PBE0 gives a neutral vacant gallium site (VGa) (site 3 of 3) in trigonal As<sub>2</sub>Ga<sub>3</sub>In<sub>3</sub>Sb<sub>4</sub> (space group No. 156) (36-atom host supercell) a largest spin moment on one atom of 0.129 μB. hybrid DFT (HSE06) gives monoclinic Ag<sub>2</sub>Se<sub>4</sub>Tl<sub>2</sub>U (space group No. 12) a largest spin moment on one atom of 1.967 μB. r²SCAN+rVV10 gives manganese at the iron position (MnFe) in tetragonal CFeY (space group No. 131) (substituted fraction x = 1/8) a largest spin moment on one atom of 2.934 μB. MS1 predicts that Ba3ZrFe2O9 (space group P-3m1) (remark: doubtful: the moment doesn't fit the electron count, so bands are partly filled on this k-mesh) has a largest spin moment on one atom of 2.106 μB. r²SCAN+rVV10 predicts that gamma-CuMoO<sub>4</sub> has a largest spin moment on one atom of 0.690 μB. DFT (r2SCAN) predicts that tetragonal CaF<sub>8</sub>LiU (space group No. 82) has a largest spin moment on one atom of 0.864 μB. DFT (PBEsol) predicts that cubic Cl<sub>6</sub>ReTl<sub>2</sub>(111) surface (space group No. 225) (thickness t = 16.9 Å) (remark: not the ground state) has a largest spin moment on one atom of 1.873 μB. DFT (r2SCAN) gives a neutral N vacancy in Ba2RuN2 (space group I4/mmm) (25-atom cell) (remark: doubtful) a largest spin moment on one atom of 0.919 μB. DFT (r2SCAN) predicts that monoclinic Co<sub>2</sub>O<sub>7</sub>V<sub>2</sub>(010) surface (space group No. 12) (thickness t = 4.2 Å) has a largest spin moment on one atom of 2.495 μB. hybrid DFT (HSE06) predicts that orthorhombic FeO<sub>3</sub>Y(001) surface (thickness t = 7.7 Å) (remark: doubtful: the run may have ended in a false, metastable or unconverged electronic or spin state) has a largest spin moment on one atom of 3.945 μB. DFT (PBEsol) predicts that cubic F<sub>3</sub>FrMn (space group No. 221) has a largest spin moment on one atom of 4.357 μB. DFT (LDA) gives a sheet of triclinic F<sub>12</sub>MnTa<sub>2</sub> (space group No. 2) (layer count 2) a largest spin moment on one atom of 4.570 μB. hybrid DFT (HSE06) predicts that rhombohedral lanthanum chromite (remark: not the ground state) has a largest spin moment on one atom of 2.807 μB. As measured, LaCrO3 (Pnma) has an ordered moment of 2.8 μB (powder, for Cr, neutron diffraction). DFT (PBEsol) predicts that the neutral hydrogen self-interstitial (H<sub>i</sub>) in rhombohedral CsHSe (space group No. 160) (36-atom host supercell) (remark: doubtful: two programs disagree under PBEsol) has a largest spin moment on one atom of 0.294 μB. DFT (r2SCAN) gives the neutral tellurium self-interstitial (Te<sub>i</sub>) in monoclinic Ag<sub>2</sub>Mo<sub>3</sub>O<sub>16</sub>Te<sub>3</sub> (space group No. 5) (24-atom host supercell) (remark: doubtful: differences from other cells or methods may come from unequal k-meshes, smearings or other settings) a largest spin moment on one atom of 1.013 μB. DFT (PBEsol) predicts that double perovskite La<sub>2</sub>LiMoO<sub>6</sub> has a largest spin moment on one atom of 0.512 μB.